Computed values

CuSi2P3 (space group Cc) by r2SCAN meta-GGA => total (electronic + ionic) dielectric constant 14.1
Ca7Cr4O16(PO4)2 (space group P1) by r2SCAN+U => total (electronic + ionic) dielectric constant 9.1
Bi2O3 (space group P-421c) by r2SCANh => total (electronic + ionic) dielectric constant 36.6 [lab value: Bi2O3 (P21/c): static permittivity = 18.2 (298 K, at 2 MHz)]
Si5As6H2 (space group I-43m) by r2SCAN meta-GGA => total (electronic + ionic) dielectric constant 9.5
BaMg2Ga2N4 (space group Cm) by HSE06 hybrid DFT => total (electronic + ionic) dielectric constant 15.9
ordered Hf0.875Ti0.125O2 (space group F-43m) by DFT (PBEsol) => total (electronic + ionic) dielectric constant 35.0
MnTiGeO5 (space group P-1) by r2SCAN+U, with HSE06's ε∞ => total (electronic + ionic) dielectric constant 14.9
AcPSe3 (space group P2_1/m) by r2SCANh => total (electronic + ionic) dielectric constant 15.4
Li2CaGe2Te4 (space group R-3m) by r2SCAN+rVV10 => total (electronic + ionic) dielectric constant 113.8
CuB3SeS3 (space group C2/m) by r2SCAN meta-GGA => total (electronic + ionic) dielectric constant 7.6
CuTaMoO6 (space group P2_1) by r2SCAN meta-GGA => total (electronic + ionic) dielectric constant 80.5
CsPr2LuI2O12 (space group P-3) by r2SCAN0 => total (electronic + ionic) dielectric constant 9.7
Zn(OH)2·H2O (space group P1) by r2SCAN meta-GGA => total (electronic + ionic) dielectric constant 4.9
TlBaTiNbO6 (space group R3m) by r2SCAN meta-GGA => total (electronic + ionic) dielectric constant 36.0
NaScTi2O6 (space group R3) by PBE0 => total (electronic + ionic) dielectric constant 22.6
Mg2Ga2(CN2)5 (space group C2/m) by r2SCANh => total (electronic + ionic) dielectric constant 12.6
Tm10Zr4O23 (space group Amm2) by r2SCAN0 => total (electronic + ionic) dielectric constant 10.2
TiV2O7 (space group Pa-3) by r2SCAN+U => total (electronic + ionic) dielectric constant 37.6
LiWSbO6 (space group R3) by r2SCAN meta-GGA => total (electronic + ionic) dielectric constant 24.6
NaFePO4 (space group Pna2_1) by r2SCAN+U, with HSE06's ε∞ => total (electronic + ionic) dielectric constant 6.3
CaTa3ON5 (space group Iba2) by HSE06 hybrid DFT => total (electronic + ionic) dielectric constant 87.1
CaV2O6 (space group C2/m) by r2SCAN+U => total (electronic + ionic) dielectric constant 11.1 [lab value: static permittivity = 10.2 (powder, microwave dielectric measurement)]
Ga2TiO5 (space group Pnma) by r2SCAN meta-GGA => total (electronic + ionic) dielectric constant 51.1
ordered W0.5Mo0.5O3 (space group P-1) by r2SCAN+U => total (electronic + ionic) dielectric constant 99.5